1. spinel CdCr2S4 (space group Fd-3m): r2SCAN+D4, with HSE06's ε∞ static dielectric constant ε_0 10; vs measured: static permittivity 9.66 (spinel, 79 K)
2. beta-AlNi: OFR2 atomic volume 12 A^3/atom; vs measured: volume 11.96 Å³/atom (diffraction)
3. CdS4Yb2 thiospinel, geometry: r2SCAN: PBEsol-1/2 computed energy gap 0.0 eV; vs measured: band gap 2.4 eV (powder, 300 K, optical)
4. NaCl-type AsYb: revPBE lattice constant a 5.863 Å; vs measured: a = 5.698 Å (NaCl type)
5. orthorhombic perovskite GaLaO3: r2SCAN+D3, under hydrostatic pressure incompressibility 183 GPa; vs measured: bulk modulus 165 GPa (second-order Birch-Murnaghan fit to published V-P data)
6. pyrite-type NiSe2 (space group Pa-3): r2SCANh lattice constant a 6.073 Å; vs measured: a = 5.96 Å (pyrite)
7. rock-salt SrS (space group Fm-3m): r2SCANh E_f -2.5 eV per atom; vs measured: formation enthalpy -110 kcal/mol, or -2.39 eV/atom (298 K)
8. B2 CoAl (space group Pm-3m): r2SCAN+D3 lattice constant a 2.818 Å; vs measured: a = 2.86 Å (CsCl type)
9. geikielite (MgTiO3) (space group R-3): BLYP (remark: the highest of several in any direction) long-wavelength LO phonon frequency ω_LO 767 cm⁻¹
10. orthorhombic CsCu2I3 (space group Cmcm, orthorhombic): vdW-DF2 E_f -0.7 eV per atom
11. monoclinic GaTe: revPBE (remark: it relaxed far from the starting structure; of the electrons alone, at long wavelengths) RI 2.40, birefringence Δn 1.08
12. B20 FeSi: PBE0 computed energy gap 1.0 eV; vs measured: band gap 0.06 eV (B20 cubic chiral, single crystal, electrical resistivity)